| Crystal | Symmetry | Case | Functional | Result | experiment |
|---|---|---|---|---|---|
| BaCa₂As₂ | P-3m1 | - | PET-OMAD-S (machine-learned potential) | elastic stiffness c44 28.04 GPa; VRH Poisson's ratio 0.265; aggregate compressional wave velocity VP 4.059 km/s; shear sound speed (polycrystalline) 2.295 km/s; θD from elastic constants 239.6 K | - |
| YHfB4 | Immm | - | DFT (PBEsol) | room-temperature resistivity 8.4 uOhm cm | - |
| SnSi₆C₂Ge₅ | R3m | - | DFT (PBEsol) | bulk elastic modulus 91 GPa | - |
| CaLa2Ga | P4mm | - | DFT (PBEsol) | bulk elastic modulus 29 GPa | - |
| Ca₃GeO | Imma | - | HSE06 hybrid DFT | computed direct band gap 0.618 eV | optical gap = 0.8 eV (from a Tauc plot for a direct gap, at room temperature, by diffuse reflectance, on a pressed powder) |
| W2B | I4/mcm | - | HSE06 hybrid DFT | average volume per atom 12.2 Å³ per atom | volume = 12.26 Å³/atom (diffraction) |
| In₂GaAs₃ | P3m1 | - | r2SCAN meta-GGA | formation energy from the elements -0.39 eV per atom | - |
| Cd₂GeSe₄ | I-42m | +2.4% equibiaxial strain in (001), other strain components zero | MACE-MPA-0 (machine-learned potential) | energy relative to the unstrained structure 5.081 meV atom⁻¹; mean biaxial stress (tension positive) 1.074 GPa | - |
| LaYTe₂F₂ | P2/m | - | HSE06 hybrid DFT | average volume per atom 26.6 Å³ per atom | - |
| La₃AgAl₃Ge₂ | P-62m | - | WC | computed energy band gap 0.00 eV | - |
| Ba₂SeH₂ | P-3m1 | - | WC | harmonic average of the effective mass of holes over crystal directions 0.644 m0 | - |
| In₃BN₂As₂ | Cm | - | HSE06 hybrid DFT | average volume per atom 18.0 Å³ per atom | - |